We ran PBEsol on cubic GaIn3P4 (P-43m, cubic) and found that its volume is 23.9 Å³/atom.
When a neutral cadmium-on-tellurium antisite (CdTe) (next to 4 Hg) in trigonal Hg2CdTe3 (P3m1, trigonal) (calculated in a cell of 24 atoms) is calculated with PBEsol, the calculated E_gap (HOMO-LUMO) is 0.126 eV.
We ran PBE on the monoclinic W4Ti (100) surface (C2/m, monoclinic) (film 12.8 angstroms in thickness) and found that its mean density of states in a window of roughly ±0.2 eV centred on E_F is 0.684 states/eV per atom.
We ran PBE on the trigonal Mg2CaSb2 (0001) surface (P-3m1, trigonal) (film 22.4 angstroms in thickness) and found that its ionization potential (IP) is 3.58 eV.
We ran r²SCAN on an atomically thin sheet of ZrHfS3Te and found that its calculated largest eigenvalue gap in the neighborhood of the Fermi level is 0.218 eV and its calculated E_gap (HOMO-LUMO) is 0.218 eV.
We ran PBEsol+D3 on an atomically thin sheet of Bi5SbTe9 and found that its electron affinity χ is 4.56 eV.
When Li2ZrMoO6 (R-3) is calculated with vdW-DF2, the hole conductivity effective mass (directional harmonic mean) is 1.800 m_e.
When an atomically thin sheet of alpha-ZrNBr (2-layer-thick film) is calculated with PBE+D3(BJ), the average electron effective mass is 0.32 m_e.
We ran PET-MAD-S 1.6 (machine-learned potential) on aluminum on the silicon site (AlSi) (3-fold site) in rhombohedral Si2CGe (R3m, rhombohedral) (substituted fraction x = 1/14) and found that its substitution energy E_sub is -1.53 eV.
We ran PBE0@PBE on the trigonal YLaO3 (11-20) surface (P3m1, trigonal) (film 7.6 angstroms in thickness) and found that its ionization potential (IP) is 5.77 eV.
When a neutral silicon-on-tin antisite (SiSn) (site 1 of 2) in a sheet of Sn3SiS8 (calculated in a cell of 24 atoms) is calculated with rev-vdW-DF2, the ionization potential (IP) is 6.99 eV.
We ran PET-OMAD-S (machine-learned potential) on tetragonal Hf2CN (P4/mmm, tetragonal) and found that its mixing energy relative to HfN and HfC in the Fm-3m structure is -77.86 meV per atom.
We ran PBE on the (11-20) surface of TaNbC2 (R-3m) (4.8 Å film) and found that its mean density of states in a window of roughly ±0.2 eV centred on E_F is 0.590 states/eV per atom.
When the rhombohedral Pb2SSe (11-20) surface (R-3m, rhombohedral) (film 8.6 angstroms in thickness) is calculated with PBEsol, the ionization potential (IP) is 4.64 eV.
When chalcopyrite AlAgTe2 is calculated with PBEsol, the volume is 29.9 Å³/atom. Experimentally, it has a volume of 29.31 Å³/atom (diffraction).
We ran PET-OMAD-S (machine-learned potential) on trigonal GaInSb2 (P3m1, trigonal) and found that its elastic stiffness constant C44 is 18.55 GPa, its Poisson's ratio (Voigt–Reuss–Hill average) is 0.293, its H_V (empirical estimate) is 3.164 GPa, its longitudinal sound speed in the polycrystalline material is 3.566 km/s, its v_t (polycrystal) is 1.928 km/s and its Debye temperature (elastic) is 202.8 K.